Formula; Space group; observed; Theory; Result
Cd2SnSe3; R3m; -; LDA; calculated smallest direct gap 0.66 eV
cotunnite-type lead bromide; -; optical gap = 3.97 eV (8 K, polarized reflectance); HSE06; calculated smallest direct gap 3.72 eV
SiSe2 (silicon diselenide); P21/c; -; HSE06; calculated smallest direct gap 3.34 eV
ideal β-cristobalite silica; -; SiO2 (P42/mnm): optical gap = 8.75 eV (single crystal, 290 K, optical absorption threshold); HSE06; calculated smallest direct gap 7.16 eV
Cs2TlBiI6; R-3; -; HSE06; calculated smallest direct gap 2.11 eV
NaNbWO6; R3; -; HSE06; "calculated smallest direct gap 3.78 eV; calculated SOC-corrected band gap 3.71 eV"
LiZnVO4 (lithium zinc vanadate); Ima2; -; HSE06; calculated smallest direct gap 3.68 eV
Na3MnO4F2; C2; -; HSE06; calculated smallest direct gap 3.37 eV
TlPt2S3; P-3m1; -; HSE06; "calculated smallest direct gap 1.76 eV; theoretical density 8.33 g/cm3; formation energy ΔE_cp relative to the most competing phases -37 meV/atom"
Ca3Ga2Ti3O12; Ia-3d; -; HSE06; calculated smallest direct gap 5.69 eV
Cs2LiBiO4; Cmc21; -; r2SCAN; calculated smallest direct gap 2.34 eV
HfSnO3; R3m; -; HSE06; calculated smallest direct gap 3.74 eV
MgWO4 (magnesium tungstate); Pbcn; MgWO4 (wolframite, P2/c): band gap = 4.06 eV (direct, optical absorption); HSE06; calculated smallest direct gap 4.27 eV
cubic sodium tantalate; -; NaTaO3 (orthorhombic, Pnma): band gap = 4.1 eV (direct); r2SCAN+rVV10; calculated smallest direct gap 3.57 eV
K2AgP; Cmcm; -; r2SCAN; calculated smallest direct gap 1.55 eV
Na2BaSiO4; I-42m; -; HSE06; calculated smallest direct gap 5.86 eV
RbGaSbH; P3m1; -; HSE06; "calculated smallest direct gap 1.35 eV; theoretical density 4.33 g/cm3"
Li2BeH4 (lithium tetrahydroberyllate); Fd-3m; -; HSE06; calculated smallest direct gap 5.51 eV
Na4P2Se6; Cmce; -; HSE06; calculated smallest direct gap 3.00 eV
KIO3 (potassium iodate); Pna21; KIO3 (P1): optical gap = 4.02 eV (single crystal, 298 K, optical absorption edge); r2SCAN; calculated smallest direct gap 3.17 eV
RbAc2CuTeSe3; R3m; -; HSE06; calculated smallest direct gap 2.47 eV
NaPt2Se3; R-3m; -; HSE06; calculated smallest direct gap 1.25 eV
InGaO3 II; -; InGaO3 (β-Ga2O3 type, C2/m): band gap = 3.3 eV (approximate); HSE06; "calculated smallest direct gap 3.54 eV; theoretical density 6.73 g/cm3"
AcScO3; Pnma; -; HSE06; calculated smallest direct gap 5.78 eV
CsZnCl3; R3m; -; HSE06; calculated smallest direct gap 4.89 eV
LiOH (lithium hydroxide); P4/nmm; -; HSE06; calculated smallest direct gap 6.13 eV
ZrW2O8 (zirconium tungstate); P-3m1; ZrW2O8 (P213): band gap = 4.0 eV (powder); HSE06; calculated smallest direct gap 5.09 eV
CsAlH4; F-43m; -; HSE06; calculated smallest direct gap 5.75 eV
Na4InBr5; I4/mmm; -; HSE06; calculated smallest direct gap 1.72 eV
In3PO4; P63; -; HSE06; calculated smallest direct gap 1.87 eV
ThNCl (thorium nitride chloride); R-3m; -; HSE06; "calculated smallest direct gap 3.02 eV; theoretical density 6.50 g/cm3; formation energy ΔE_cp relative to the most competing phases 18 meV/atom"
K2Pd3O4; R-3m; -; HSE06; calculated smallest direct gap 3.13 eV